- hcp Co (space group P63/mmc), +0.8% biaxial strain in the (0001) plane: MEAM (force field) volume per atom 11 Å3/atom; vs measured: unstrained Co (P63/mmc): volume = 11.08 Å³/atom (diffraction)
- Cu5AgCl6 (space group P3m1), under uniaxial strain of +1.5% in the [11-20] direction: PET-OMat-S+D3(BJ) (machine-learned potential) volume per atom 20 Å3/atom
- CdSnS2 (space group P4/mmm), under uniaxial strain of +3% in the [100] direction: PET-OMAD-S (machine-learned potential) volume per atom 22 Å3/atom
- BiSb5Te9 (space group Cm), (001)-plane biaxial strain: +2.4%: SevenNet-l3i5+D3(BJ) (machine-learned potential) volume per atom 32 Å3/atom
- SnHfS4 (space group Cmmm), (001)-plane biaxial strain: -0.75%: MACE-MPA-0 (machine-learned potential) volume per atom 23 Å3/atom
- VGaC2 (space group Cm): PET-OMAD-S (machine-learned potential) volume per atom 12 Å3/atom
- Ti2YKO6 (space group P4/mmm), at 6 GPa: DFT (PBE) volume per atom 11 Å3/atom
- V2Nb2Ta2C5N (space group Pm), (001)-plane biaxial strain: +2%: PET-OMat-S (machine-learned potential) volume per atom 12 Å3/atom